First-principles data

Task: estimate the optB88-vdW result for MnPdO4 (P-1).
Answer: largest on-site spin moment 2.649 Bohr magnetons

Task: estimate the BLYP result for CaAuGa6 (P4/mmm) (remark: doubtful: it includes the strain energy of another functional's geometry).
Answer: ΔEf -0.21 eV atom⁻¹

Task: estimate the PET-MAD-S 1.6+D3(BJ) (machine-learned potential) result for GaAsS4 (I-4).
Answer: ΔEf -0.44 eV atom⁻¹

Q: What does DFT-PBEsol give for Ag2Al (Fm-3m)?
A: The V/N is 18.5 Å^3/atom.

Q: What does DFT (r2SCAN) give for CsPbBiBr6 (P312) (on the lattice of CsPbBiCl6)?
A: The average nearest-neighbour interatomic distance is 2.934 Å and the ⟨dNN⟩ (Br site, 2-fold coordination) is 2.916 Å.

Q: What does DFT (r2SCAN) give for Al2AsSb (P3m1) (-1% biaxial strain in the (0001) plane)?
A: The strain along the (0001) plane normal is 0.436 %.

Task: estimate the PET-MAD-S 1.6 (machine-learned potential) result for RbK3N4F2 (Cm) (at 5 GPa).
Answer: lowest zone-center optical phonon frequency (negative if imaginary) 86.50 cm^-1

Q: What does DFT-PBEsol give for lutetium orthotantalate (P2/c) (+1.6% uniaxial strain along [010])?
A: The V/N is 11.9 Å^3/atom.
When unstrained LuTaO4 (P2/c) is measured, the volume is 11.92 Å³/atom (diffraction).

Q: What does BLYP give for TiCoPtGa (I-4m2)?
A: The V/N is 14.6 Å^3/atom.

Q: What does DFT (LDA) give for MgPd2Ga (P4/mmm) (remark: doubtful)?
A: The mean carrier speed at the Fermi energy is 7.562 10⁵ m/s.

Task: estimate the hybrid DFT (HSE06) result for MgLu2Zn (P4/mmm).
Answer: bulk modulus 52 GPa

Q: What does DFT (r2SCAN) give for La3Zn2Si (Cmmm)?
A: The V/N is 26.3 Å^3/atom.

Task: estimate the SevenNet-l3i5 (machine-learned potential) result for Lu2InSn3O6 (C2/m) (-2% biaxial strain in the (010) plane) (remark: without LO-TO splitting).
Answer: highest optical phonon frequency at Γ 498 cm^-1

Q: What does hybrid DFT (HSE06) give for B6Ge (R-3m)?
A: The lowest zone-center optical phonon frequency (negative if imaginary) is 155.6 cm^-1.

Q: What does PET-MAD-S 1.6 (machine-learned potential) give for SnGe3Si6 (Imm2) (-1.5% biaxial strain in the (100) plane)?
A: The V/N is 21.7 Å^3/atom.

Q: What does r2SCANh give for CsBeBrCl2 (Cc)?
A: The computed band gap is 6.49 eV.